crystal	symmetry	functional	volume per atom [Å3/atom]	measured
hexagonal Na$_2$CO$_3$	-	DFT-HSE06	12	Na2CO3 (C2/m): volume 11.52 Å³/atom (diffraction)
LaCeSi2	Pmc21	DFT-r2SCAN	25	-
L10 CoPt	P4/mmm	DFT-r2SCAN	13	volume 13.34 Å³/atom (diffraction)
double perovskite Ba$_2$YBiO$_6$	Fm$\bar{3}$m	DFT-r2SCAN	16	volume 15.73 Å³/atom (diffraction)